DFT results

vdW-DF3-opt2 predicts that HfRe3S6Te2 in P3m1 has a heat of formation of -0.51 eV/atom.
HSE06 gives NaGaSnO4 in No. 82 a mean atomic volume of 16.3 Å^3/atom.
HSE06 gives rock salt tantalum monocarbide in No. 225 (+3% axial strain in the [111] direction) an electronic DOS in a window of about ±0.2 eV centered on the Fermi energy of 0.262 states/eV per atom, a Fermi-surface average of vF of 11.39 10⁵ m/s and a uniaxial stress σ (positive in tension) of 15.23 GPa.
PBEsol gives ZrSe in No. 194 (remark: doubtful) a Fermi-surface average of vF of 3.813 10⁵ m/s.
HSE06 gives MnCo in No. 221 a total magnetic moment per atom of 2.88 μ_B/atom.
WC gives Zr4N in No. 221 an electronic DOS in a window of about ±0.2 eV centered on the Fermi energy of 0.833 states/eV per atom.
HSE06 gives RbMgBiBr6 in No. 149 a min. optical phonon freq. at Γ (imag. as negative) of 27.96 cm-1.
PBEsol predicts that AlBiS2 in No. 13 (remark: without LO-TO splitting) has a highest phonon wavenumber at q = 0 (without LO–TO splitting) of 414 cm-1.
BEEF-vdW gives SrCu2O2 in No. 141 (remark: without LO-TO splitting) a highest phonon wavenumber at q = 0 (without LO–TO splitting) of 566 cm-1.
PET-MAD-S 1.6 (machine-learned potential) predicts that cubic trisodium antimonide in No. 225 ((001)-plane biaxial strain: +2.25%) has a mean atomic volume of 26.0 Å^3/atom. As measured, unstrained Na3Sb (P63/mmc) has a volume of 29.48 Å³/atom (diffraction).
PET-OMAD-S (machine-learned potential) predicts that Ir2InSn in No. 123 has a K0 of 188 GPa.
HSE06 predicts that CsCl-type RhIn in No. 221 ((110)-plane biaxial strain: +1.6%, cell clamped out of plane) (remark: without LO-TO splitting) has a highest phonon wavenumber at q = 0 (without LO–TO splitting) of 167 cm-1.